Crystal; Symmetry; Case; Theory; Remark; Result; experiment
Sb2Te3; R-3m, no. 166; biaxially strained by -1% in the (0001) plane; PBE+D3(BJ); -; lowest q = 0 optical phonon frequency ν_opt (minus sign if imaginary) 51.90 cm-1; -
tetragonal WO3; P4/nmm, no. 129; biaxially strained by -2% in the (001) plane; SevenNet-0 (machine-learned potential); -; atomic volume 14.2 Å³/atom; unstrained WO3 (P4/nmm): volume = 13.83 Å³/atom (diffraction)
hexagonal close-packed Ni; -; -; PBE; -; "electronic density of states near the Fermi level (within about 0.2 eV) 1.956 states/eV per atom; spin polarisation in the vicinity of the Fermi level -83.04 %; maximum site-projected spin moment 0.673 Bohr magnetons"; Ni (Fm-3m): ordered moment = 0.6 μB (for Ni, reduced to saturation at 0 K)
ordered Sc0.5In0.5N; R-3m, no. 166; uniaxial strain ε = +0.75% along [0001]; GLLB-SC; -; theoretical bandgap energy 3.15 eV; -
PbSiCSn; R3m, no. 160; strained +0.75% in shear between [1-100] and [0001]; r²SCAN+rVV10; -; theoretical bandgap energy 0.00 eV; -
TiZnCTe; R3m, no. 160; -; PBE; -; "arithmetic mean of the Voigt and Reuss shear moduli 18.03 GPa; modulus of elasticity (Hill average) 47.77 GPa; stiffness matrix element C11 89.25 GPa; stiffness matrix element C12 19.63 GPa; stiffness matrix element C13 23.24 GPa; stiffness matrix element C33 98.44 GPa"; -
ordered In0.5Al0.5N; P3m1, no. 156; biaxially strained by +1.6% in the (0001) plane; PBEsol; -; "strain energy Es 6.239 meV per atom; average of the two in-plane principal stresses (tension taken as positive) 4.790 GPa"; -
PbBiO2Cl; Cmcm; +4.5% shear strain between [010] and [001]; PET-OMat-S (machine-learned potential); -; "strain energy Es 1.337 meV per atom; τ 0.498 GPa"; -
Sn2WMoS8; Pmm2; -4.5% biaxial strain in the (100) plane; r²SCAN+rVV10; doubtful: it includes the strain energy of another functional's geometry; strain energy Es 5.418 meV per atom; -
ordered Ga0.25Al0.75Sb; P-4m2, no. 115; -; PET-MAD-S 1.6 (machine-learned potential); -; "arithmetic mean of the Voigt and Reuss shear moduli 26.66 GPa; modulus of elasticity (Hill average) 68.04 GPa; stiffness matrix element C11 92.18 GPa; stiffness matrix element C12 20.96 GPa; stiffness matrix element C13 38.68 GPa; stiffness matrix element C33 74.12 GPa"; -
cubic BaSi2; -; -; PET-OMAD-S (machine-learned potential); -; atomic volume 24.8 Å³/atom; BaSi2 (P-3m1): volume = 25.20 Å³/atom (diffraction)
SrKCO3F; P-6m2, no. 187; biaxially strained by +1% in the (11-20) plane; PBE; -; perpendicular strain ε⊥ along the (11-20) normal -0.661 %; -
IrTaBa2O6; P4/mmm, no. 123; biaxially strained by +1.5% in the (001) plane; PBEsol; -; atomic volume 13.6 Å³/atom; -
ordered ZnSe0.75Te0.25; P3m1, no. 156; -; HSE06@PBE; -; theoretical direct band gap 1.413 eV; -
CdPbS2; Cm, no. 8; at the lattice parameters of PbCdSe2; rev-vdW-DF2; doubtful: a control may not isolate what it is meant to, or may not be quite as described; "nearest-neighbor distance averaged over all atoms 2.596 Å; avg. NN distance at the S site (5 neighbors) 2.981 Å"; -
MoVNb2Ta2N6; P-6, no. 174; -; SevenNet-0 (machine-learned potential); -; E_f -0.74 eV atom⁻¹; -